Crystal  Symmetry  Case  experimental value  Functional  Remark  Result
manganese aluminum (MnAl)  Pm-3m  (110) face, 10.3 Å film  -  HSE12s  -  net moment 2.0 μB/atom
Pt2Si3  P6_3/mmc  Bi-on-Si substitution (6-fold site), 2.38% Bi  -  DFT-r2SCAN  -  lattice constant a 3.928 Å; lattice constant c 12.05 Å; mean distance from the doped site to its 6 nearest neighbours 2.799 Å; change in volume per atom 1.285 %
Zr3TiAs4  P3m1  -  -  DFT-PBEsol  -  density of states within about 0.2 eV of the Fermi level 0.335 states/eV per atom; shear modulus (Hill average) 72.05 GPa; Young's modulus (Hill average) 182.3 GPa; elastic constant C11 188.1 GPa; elastic constant C12 89.26 GPa; elastic constant C13 99.85 GPa
LaAgOSe  P4/nmm  neutral He at an interstitial site, 32-atom cell  -  DD-r2SCANH  -  theoretical widest gap near the Fermi level 2.677 eV; theoretical gap between filled and empty levels 2.677 eV
In4GaAs5  I-4  -  -  DFT-r2SCAN  doubtful: the gap is so narrow that the bands may be inverted  hole mass (harmonic mean over directions) 0.041 m_e
Ag2Cu2In  R-3m  (10-11) surface, 7.5 Å film  -  DFT (LDA)  -  work function 4.2 eV
Ti2Ru3IrAl2  P4/mmm  Co-on-Ru substitution (next to 4 Al and 4 Ti), 1 in 12  -  DFT (LDA)  doubtful: it includes the strain energy of another functional's geometry  substitution energy 0.2 eV
Fe5Pt4Ni  Pmmm  (110) surface, 8.6 Å film  -  optPBE-vdW  doubtful: it includes the strain energy of another functional's geometry  surface energy 1.9 J/m2
Zn6SiGe2O12  P1  -  -  DFT-r2SCAN  -  density 4.615 g/cm³; mean distance to the nearest neighbour 1.778 Å; lattice constant a 8.749 Å; lattice constant b 8.752 Å; lattice constant c 8.756 Å; mean distance from Si to its 4 nearest neighbours 1.641 Å
CsK2At3(10-10)  P-3m1  9.0 Å film  -  MS-PBEl  doubtful: it includes the strain energy of another functional's geometry  surface energy 0.2 J/m2
silicon phosphide (SiP)  R-3m  two-dimensional (2D) nanosheet, 1 layer  bulk SiP (Cmc21): band gap 1.71 eV  GLLB-SC  -  theoretical band gap 2.9 eV
HgZnSSe(11-20)  R3m  6.0 Å film  -  DFT-PBEsol  -  surface energy 0.3 J/m2